{"compound": "SrZn₂Sn₂", "space_group": "P2₁/m, No. 11", "method": "r2SCAN, for the best-conducting or the mean polarisation", "remark": "above a zero of ε1 at 1.57 eV that is too damped to count", "energy of the lowest-lying plasmon mode for the most conducting or the mean polarization [eV]": 12.18}
{"compound": "chrysoberyl (BeAl₂O₄)", "method": "r2SCAN", "average volume per atom [Å^3/atom]": 8, "measured": "volume 8.12 Å³/atom (298 K, diffraction)"}
{"compound": "Ti₂NbO₆", "space_group": "P3̄1m, No. 162", "method": "r2SCAN", "energy width ΔE of the transparent range above the lowest plasmon resonance [eV]": 0.00, "width of the hyperbolic energy window [eV]": 0.00, "C* (CIE L*C*h)": 13, "lightness L*": 44, "CIELAB a*": -4, "CIELAB b*": -12}
{"compound": "ThSc₂Co₉(101̄0) surface", "space_group": "R3̄m, No. 166", "method": "r2SCAN", "surface energy [J m-2]": 2.0}
{"compound": "NdPdI", "space_group": "P3̄m1, No. 164", "method": "r2SCAN+rVV10", "lattice thermal conductivity along the most conductive direction at 300 K (dispersion-corrected r2SCAN) [W/(m K)]": 1.7}
{"compound": "TlPt₂S₃", "space_group": "P3̄m1, No. 164", "method": "r2SCAN", "average volume per atom [Å^3/atom]": 22}
{"compound": "fluorite-type RaF₂", "method": "HSE06", "calculated minimum direct band gap [eV]": 8.16, "calculated fundamental gap including spin–orbit effects [eV]": 7.62}
{"compound": "Co₂Al₃", "space_group": "P3̄m1, No. 164", "method": "r2SCAN", "average volume per atom [Å^3/atom]": 13}
{"compound": "Al₂TeSe₄", "space_group": "I4/m, No. 87", "method": "derived from AMSET without the carriers' screening of phonons (r2SCAN's bands fitted to HSE06's, with spin-orbit coupling), and from the phonons' Boltzmann equation (r2SCAN+rVV10)", "zT_max (n-type, 300 K, calculated κ_lat)": 0.0393}
{"compound": "Sr₃Y₄O₉", "space_group": "R32, No. 155", "method": "r2SCAN", "E_f [eV per atom]": -3.5}
{"compound": "chalcopyrite BeSnAs₂", "method": "r2SCAN, of the electrons alone, at long wavelengths", "Δn": 0.114, "n": 3.385}
{"compound": "Cu₂HgGeTe₂S₂", "space_group": "C2, No. 5", "method": "Boltzmann equation in r2SCAN", "remark": "without scattering by electrons", "ratio of the largest to the smallest principal lattice thermal conductivity at 300 K calculated with r2SCAN": 1.33, "κ_lat along the lowest-conductivity axis (T = 300 K, r²SCAN) [W/(m K)]": 1.31, "orientation-averaged phonon thermal conductivity at 300 K from r²SCAN Boltzmann transport calculations [W/(m K)]": 1.52}